SrCoS2O8 in C2/m
functional: DFT (r2SCAN)
magnetic moment per atom: 0.25 μ_B/atom

CsRbSe in P42/mmc, no. 131
functional: DFT-PBEsol
ΔEf: -1.07 eV/atom

CuAgZnSiSTe3 in P1, no. 1, +1.6% biaxial (001) strain at constant perpendicular cell length
functional: MACE-MPA-0 (machine-learned potential)
lowest zone-centre optic mode frequency (negative when imaginary): 45.06 cm-1

Sc3AlSi2 in Immm, no. 71, +1.12% shear, axes [100] and [010]
functional: r2SCAN+rVV10
density of states within about 0.2 eV of the Fermi energy: 0.541 states/eV per atom
strain-induced change in total energy: 0.786 meV per atom
tangential stress: 1.205 GPa

Mg2Cd2Zn2Te5Se in C2
functional: hybrid DFT (HSE06)
theoretical band gap Eg: 2.02 eV

MgAuPd2 in P4/mmm, no. 123
functional: hybrid DFT (HSE06)
remark: without LO-TO splitting
highest optical phonon frequency at Γ: 227 cm-1

Ga5As4Sb in Imm2, no. 44, constrained to the Al5As4Sb lattice
functional: GFN1-xTB (tight binding)
lowest zone-centre optic mode frequency (negative when imaginary): -30.63 cm-1

Nb2Cr3Mo in R-3m
functional: DFT (r2SCAN)
remark: without LO-TO splitting
highest optical phonon frequency at Γ: 394 cm-1

Zr3Co4Ge4 in Immm, no. 71, -1.6% biaxial strain parallel to (001)
functional: r2SCAN+rVV10
volume: 14.3 Å3/atom

CuAlGaO4 in Imma, no. 74
functional: hybrid DFT (HSE06)
magnetic moment per atom: 0.14 μ_B/atom

CoGeN2 in P63/mmc
functional: DFT-PBEsol
volume: 10.0 Å3/atom

Cd2Zn3O5 in Cm, no. 8, -2.4% uniaxial deformation along [100]
functional: DD-RSH-CAM
theoretical direct band gap: 2.419 eV
measured: Cd0.4Zn0.6O (alloy, wurtzite, P63mc): optical gap 2.95 eV (direct, electrodeposited polycrystalline film, optical transmission)

AgBi3S6 in P-1, +1.6% uniaxial strain along [010], other dimensions held
functional: PET-OMat-S (machine-learned potential)
lowest zone-centre optic mode frequency (negative when imaginary): 27.00 cm-1

CaLa2ZrO6 in R-3
functional: RPA@r2SCAN
remark: doubtful: it includes the strain energy of another functional's geometry
ΔEf: -3.56 eV/atom

CuPtB2 in I-4m2, at 4.5 GPa
functional: r2SCAN-L
volume: 12.5 Å3/atom

MgCd4S3Te2 in I-4m2, no. 119
functional: PET-OMat-S (machine-learned potential)
elastic modulus C44: 20.40 GPa
Poisson's ratio from the Hill-averaged bulk and shear moduli: 0.344
polycrystalline longitudinal elastic wave velocity vl: 3.737 km s⁻¹
polycrystalline transverse sound velocity: 1.824 km s⁻¹
θD from the mean sound velocity: 197.3 K

I2Br in C2, no. 5, +3% uniaxial deformation along [010]
functional: HSE12s+SOC
theoretical band gap Eg: 1.89 eV

GeSi7 in P3m1, no. 156
functional: DFT (r2SCAN)
theoretical band gap Eg: 0.58 eV

AlB2-type HfB2 in P6/mmm, no. 191
functional: DFT-PBEsol
phonon-limited basal-plane resistivity at 300 K: 4.430 micro-ohm cm
phonon-limited resistivity along the c axis at 300 K: 5.500 micro-ohm cm
electron-phonon coupling strength λ: 0.122
average distance an electron travels between collisions at 300 K: 48.56 nm
measured: resistivity 10 μΩ cm

Zn2SO in P-4m2, no. 115
functional: DFT-PBEsol
highest Γ-point phonon frequency of the simulation cell: 424.1 cm-1

BeMn3Se4 in R3m, on the lattice of BeZn3Se4
functional: SOGGA
density of states within about 0.2 eV of the Fermi energy: 0.439 states/eV per atom
DOS spin polarization near EF: -32.71 %
maximum local spin moment: 4.197 μB

Ca2LaTaO6 in R-3, no. 148, under 20 GPa
functional: r2SCAN+SOC
volume: 12.8 Å3/atom

Ca3Cu2Ga in P4/mmm, no. 123
functional: DFT-PBEsol
elastic modulus C33: 67.95 GPa
elastic modulus C44: 29.64 GPa
Poisson's ratio from the Hill-averaged bulk and shear moduli: 0.259
polycrystalline longitudinal elastic wave velocity vl: 4.347 km s⁻¹
polycrystalline transverse sound velocity: 2.480 km s⁻¹
θD from the mean sound velocity: 292.8 K

Ca5Mg in P-62m
functional: MACE-MPA-0 (machine-learned potential)
ΔEf: 0.01 eV/atom

Ca2MgAl3 in R-3m, no. 166
functional: DFT (r2SCAN)
a: 5.792 angstrom
lattice constant c: 14.04 angstrom
D_calc: 2.265 g/cc
average nearest-neighbor distance ⟨dNN⟩: 3.040 angstrom

GaAlB2P4 in Cm, no. 8
functional: hybrid DFT (HSE06)
theoretical band gap Eg: 1.39 eV

HfZr2NbN4 in Pmmm
functional: hybrid DFT (HSE06)
remark: doubtful: it includes the strain energy of another functional's geometry
ΔEf: -1.63 eV/atom

Ag2ScGe in P4/mmm, no. 123
functional: DFT-PBEsol
remark: without LO-TO splitting
highest optical phonon frequency at Γ: 232 cm-1

HfRuCoSi in F-43m, no. 216
functional: HSEsol
volume: 13.7 Å3/atom

Hf4CF3 in Pm-3m, no. 221
functional: hybrid DFT (HSE06)
lowest zone-centre optic mode frequency (negative when imaginary): -311.4 cm-1

wolframite-type NiMoO4 in P2/c, -2% biaxial strain in the (010) plane
functional: r2SCAN+rVV10
remark: not the ground state
maximum local spin moment: 1.656 μB
measured: unstrained NiMoO4 (C2/m): ordered moment 1.62 μB (for Ni, 1.5 K, neutron powder diffraction)

Ag2WS4 in I-42m, no. 121, +3% uniaxial deformation along [100]
functional: r2SCAN+rVV10
volume: 24.2 Å3/atom